Calculations on hexagonal YRu₃AlSn [P6₃/mmc, #194] with PBEsol+DMFT yield a long-time d-shell moment in the paramagnet (maximum over sites) of 0.276 Bohr magnetons, a maximum short-time (τ = 0) d-shell moment of 1.516 Bohr magnetons and a quasiparticle mass renormalization of 1.331.
With HSE06 hybrid DFT, we obtain for monoclinic Ta₂Se₃ [P2₁/m, #11] (+3% (001) biaxial strain) a calculated electronic band gap of 0.00 eV.
Calculations on monoclinic SrTa₂P₂O₁₁ [Cm, #8] with r2SCAN meta-GGA (remark: doubtful) yield a harmonic mean of the directional hole effective masses of 1.742 m_0.
Calculations on rock salt neptunium monotelluride with HSE06 hybrid DFT (remark: without LO-TO splitting) yield a maximum zone-center phonon frequency (no LO-TO splitting) of 156 cm-1.
Calculations on monoclinic CrTa₂Se₄ [C2/m, #12] (using the HfTa₂Se₄ cell parameters) with DFT (PBEsol) yield an average DOS within approximately ±0.2 eV of the Fermi level of 0.541 states/eV per atom, a spin polarisation of the electronic states near the Fermi level of 44.39 % and a largest local magnetic moment (spin contribution) of 3.377 Bohr magnetons.
With HSE06 hybrid DFT, we obtain for tetragonal MgPb₄SSe₄ [I4/m, #87] (under an applied pressure of 1.5 GPa) a unit-cell parameter a of 9.367 angstrom, a length of lattice vector c of 6.033 angstrom, a density ρ of 7.535 g/cm³, a mean nearest-neighbour (NN) spacing of 2.798 angstrom, a distance from lead to the closest atom in its first coordination shell of 2.878 angstrom and a maximum first-shell Pb–neighbour separation r_max of 3.202 angstrom.
With revTPSS, we obtain for Fe2Al [P-3m1] a calculated electronic band gap of 0.00 eV.
With r²SCAN+rVV10, we obtain for cubic SrVO₃ [Pm3̄m, #221] a net magnetic moment μ of 0.20 μB/atom.
With MACE-MPA-0 (machine-learned potential), we obtain for tetragonal CuAl₃P₂S₂ [P4̄m2, #115] an incompressibility of 83 GPa.
With SevenNet-l3i5 (machine-learned potential), we obtain for monoclinic Pb₂SnCdTe₄ [C2/m, #12] an incompressibility of 39 GPa.
Calculations on rhombohedral Ca₃SO₆ [R3̄, #148] (using the Ca₃SeO₆ cell parameters) with r2SCAN meta-GGA yield a mean nearest-neighbour (NN) spacing of 1.918 angstrom and a ⟨d_NN⟩ (S site, 6-fold coordination) of 1.707 angstrom.
With GW (G₀W₀@r²SCAN), we obtain for guanajuatite (bismuth selenide) (+1.5% (001) biaxial strain) (remark: doubtful: the step to a band edge, which was taken from another method's bands, may not hold here) a calculated direct gap E_g,dir of 1.421 eV. When unstrained Bi2Se3 (tetradymite, R-3m) is measured, the band gap is 0.27 eV (298 K).
With PET-MAD-S 1.6 (machine-learned potential), we obtain for HgSiSe [P3m1] (at 3 GPa) (remark: doubtful: it relaxed to a cell whose proportions differ from the given one's by over 8%) a cell volume per atom of 21.9 Å³ per atom.
Calculations on tetragonal AgAuGa₂Se₄ [I4̄, #82] with SevenNet-l3i5 (machine-learned potential) yield an enthalpy of formation of -0.37 eV per atom.
With DFT (PBEsol), we obtain for rhombohedral Lu₂GeSe [R3̄m, #166] a C13 of 50.74 GPa, a C33 of 125.2 GPa, a C44 of 67.00 GPa, a Poisson's ratio (Hill) of 0.238, a longitudinal wave speed c_L in a polycrystal of 3.838 km/s and a transverse acoustic velocity v_T in polycrystalline form of 2.249 km/s.
Calculations on 8H-silicon carbide (-1.6% (112̄0) biaxial strain) with GFN1-xTB (tight binding) yield a cell volume per atom of 11.0 Å³ per atom. As measured, unstrained SiC (8-layer polytype, P63mc) has a volume of 10.34 Å³/atom (diffraction).
With SevenNet-0 (machine-learned potential), we obtain for monoclinic Fe₂Co₃Mn₄ [C2/m, #12] an enthalpy of formation of -0.02 eV per atom.
With r2SCAN meta-GGA, we obtain for hexagonal CsYbSe₂ [P6₃/mmc, #194] a cell volume per atom of 31.3 Å³ per atom. Experimentally, CsYbSe2 (P63/mmc) has a volume of 30.84 Å³/atom (153 K, diffraction).
With HSE06 hybrid DFT, we obtain for cubic Cs₂TlAlCl₆ [Fm3̄m, #225] (-1.5% (111) biaxial strain) a unit-cell parameter a of 10.82 angstrom, a density ρ of 3.726 g/cm³, a mean nearest-neighbour (NN) spacing of 2.699 angstrom, a distance from chlorine to the closest atom in its first coordination shell of 2.333 angstrom, a maximum first-shell Cl–neighbour separation r_max of 2.333 angstrom and an out-of-plane strain normal to (111) of 2.240 %.
With G0W0+BSE, we obtain for KHBr2 [I4/mcm] (+4.5% shear strain between [001] and [100]) a refractive index at 589 nm including excitonic effects of 1.772.
With rev-vdW-DF2, we obtain for HfTi4Te10 [P-3m1] a cell volume per atom of 27.2 Å³ per atom.
With r²SCAN+rVV10, we obtain for cubic Cr₆AlP [Pm3̄, #200] an enthalpy of formation of -0.06 eV per atom.
With DFT-LDA, we obtain for TiRuAl2 [F-43m] (+1.5% biaxial strain in the (111) plane) a calculated electronic band gap of 0.29 eV.
Calculations on BaCo2Si [P63/mmc] (-3.6% biaxial strain in the (0001) plane) with HSE06 hybrid DFT yield a calculated electronic band gap of 0.00 eV.